[DFT-PBEsol] BiGaO3 [Cm, monoclinic]: static permittivity = 51.9
[PBEsol+DMFT] TiSnPtSe6 [P3m1, trigonal], (0001) biaxial strain, ε = +2.4%: largest lasting moment of a d shell in the paramagnet = 0.122 μB, largest instantaneous moment of a d shell = 1.445 μB, mass enhancement of the quasiparticles = 1.091
[DFT-PBEsol] BaPd2Sn [C2/m, monoclinic]: lattice constant a = 7.976 Å, lattice constant b = 4.602 Å, lattice constant c = 6.080 Å, density = 7.759 g/cm³, mean distance to the nearest neighbour = 2.825 Å, mean distance from Ba to its 14 nearest neighbours = 3.588 Å
[DFT-PBEsol] Ti2HfSb [P4/mmm, tetragonal]: resistivity times mean free path, ρλ (mean over directions) = 12.62 10⁻¹⁶ Ω m², resistivity times mean free path, ρλ (in the basal plane) = 12.75 10⁻¹⁶ Ω m², resistivity times mean free path, ρλ (along c) = 12.38 10⁻¹⁶ Ω m², Poisson's ratio (Hill average) = 0.313
[DFT-r2SCAN] CoNiSn4 [R-3m, rhombohedral] (remark: without LO-TO splitting): top optical phonon = 203 cm⁻¹
[r2SCAN+SOC] Hf3Pd [P4/mmm, tetragonal]: density of states within about 0.4 eV of the Fermi level = 0.939 states/eV per atom
[PBEsol+DMFT] MnFe2Pd3 [P4/mmm, tetragonal], keeping the MnFe2Co3 lattice: theoretical band gap = 0.00 eV
[DFT-r2SCAN] BaNi2Ga2 [I4/mmm, tetragonal]: density = 6.737 g/cm³, mean distance to the nearest neighbour = 2.614 Å, lattice constant a = 4.175 Å, lattice constant c = 11.14 Å, mean distance from the Ni site to its 5 nearest neighbours = 2.561 Å
[Stillinger-Weber (force field)] ordered Cd0.2Zn0.8Se0.8Te0.2 [Imm2, orthorhombic], at a pressure of 1.5 GPa: volume = 24.3 Å³ per atom
[DFT-r2SCAN] ZrCdZn2 [F-43m, cubic]: volume = 17.8 Å³ per atom
[DFT-PBEsol] α-PbO2-type GeO2 [Pbcn], +1.5% biaxial strain in the (001) plane: energy relative to the unstrained cell = 5.382 meV/atom, mean in-plane stress, positive in tension = 6.052 GPa
[DFT-r2SCAN] Ta4W5 [P-3m1, trigonal]: lowest optical phonon at the zone centre (negative if imaginary) = 106.9 cm⁻¹
[DFT-r2SCAN] 3R β-CuCNS, -1% axial strain in the [11-20] direction: energy relative to the unstrained cell = 0.199 meV/atom, uniaxial stress, positive in tension = -0.378 GPa
[MACE-MPA-0 (machine-learned potential)] Ta2Mn [I4/mcm, tetragonal]: elastic constant C44 = 46.05 GPa, highest zone-centre vibration of the computed cell = 242.0 cm⁻¹, Poisson's ratio (Hill average) = 0.399, longitudinal speed of sound in a polycrystal = 4.846 km/s, transverse speed of sound in a polycrystal = 1.988 km/s, elastic Debye temperature = 265.7 K
[DFT (LDA)] BaAuIn [P-6m2, hexagonal], keeping the BaPdIn lattice: density of states within about 0.2 eV of the Fermi level = 0.585 states/eV per atom, mean Fermi velocity = 5.834 10⁵ m/s
[DFT-r2SCAN] Zn3PCl3 [Pm, monoclinic]: mean electron mass = 0.30 electron masses
[DFT-r2SCAN] GaSnSb [P-3m1, trigonal], +1.5% axial strain in the [1-100] direction: lattice constant a = 4.509 Å, lattice constant c = 10.86 Å, density = 5.442 g/cm³, mean distance to the nearest neighbour = 2.657 Å, shortest distance from Sb to its first shell of neighbours = 2.726 Å, longest distance from Sb to its first shell of neighbours = 2.827 Å
[optPBE-vdW] LaRhGe [P-6m2]: density of states within about 0.2 eV of the Fermi level = 0.904 states/eV per atom, mean Fermi velocity = 3.498 10⁵ m/s
[DFT-r2SCAN] CaLa2AlO [P4/mmm, tetragonal]: resistivity times mean free path, ρλ (along c) = 30.93 10⁻¹⁶ Ω m²
[DFT-PBEsol] InGa3NAs3 [Pm, monoclinic], (010) biaxial strain, ε∥ = +3%, ε⊥ = 0 (remark: without LO-TO splitting): top optical phonon = 495 cm⁻¹
[DFT-PBEsol] Mg2SO [Cmmm, orthorhombic], applied [010]–[100] shear of +3.6%: static permittivity = 6.9
[DFT-PBEsol] Au2Ag3In [P-6m2, hexagonal]: bulk modulus = 118 GPa
[vdW-DF3-opt1] SiAsS [P-1]: volume = 22.6 Å³ per atom
[DFT-r2SCAN] BeCdGeS3O [P1, triclinic], (010) biaxial strain, ε = +2%: lowest optical phonon at the zone centre (negative if imaginary) = 82.81 cm⁻¹, mean electronic relative permittivity = 5.128, long-wavelength refractive index (mean over directions) = 2.264
[PBEsol0] PbMg4SeTe4 [I4/mmm], at 4 GPa: theoretical smallest direct gap = 1.948 eV
[DFT-r2SCAN] MgCdZn2Te4 [I-4]: density = 5.139 g/cm³, mean distance to the nearest neighbour = 2.695 Å, lattice constant a = 6.336 Å, lattice constant c = 12.52 Å, mean distance from Mg to its 4 nearest neighbours = 2.794 Å, mean distance from Cd to its 4 nearest neighbours = 2.834 Å
[r2SCAN+D3(BJ)] AsSbSeTe2 [C2/m, monoclinic]: theoretical band gap = 0.32 eV
[HSE06+D3(BJ)] ScGeTe3 [P-31m, trigonal]: energy of formation = -0.79 eV per atom
[PBEsol on HSE06 bands+SOC] antifluorite magnesium silicide, (111) biaxial strain, ε = +1%: electron mobility at 300 K (mean over directions) = 483.2 cm²/(V s), electron mobility at 300 K (in the strained plane, on average) = 561.2 cm²/(V s), electron mobility at 300 K (normal to the strained plane) = 327.1 cm²/(V s), hole mobility at 300 K (mean over directions) = 200.0 cm²/(V s), hole mobility at 300 K (in the strained plane, on average) = 102.7 cm²/(V s), hole mobility at 300 K (normal to the strained plane) = 394.5 cm²/(V s) [measured: unstrained Mg2Si (Fm-3m): electron mobility = 405 cm²/(V s) (300 K); unstrained Mg2Si (antifluorite, Fm-3m): hole mobility = 70 cm²/(V s) (298 K)]
[DD-r2SCANH+SOC] ordered GaTe0.5Se0.5 [P-6m2, hexagonal], uniaxial strain ∥ [11-20]: +2.4%, transverse dimensions constant: theoretical smallest direct gap = 0.908 eV [measured: GaTe0.5Se0.5 (alloy, monoclinic, C2/m): band gap = 1.8 eV (nanostructure, photoluminescence)]
[PET-OMat-S (machine-learned potential)] ZrNi3Si2 [P6/mmm, hexagonal]: volume = 13.1 Å³ per atom
[DFT-r2SCAN] SrCuSbF [P4/nmm, tetragonal]: energy of formation = -1.86 eV per atom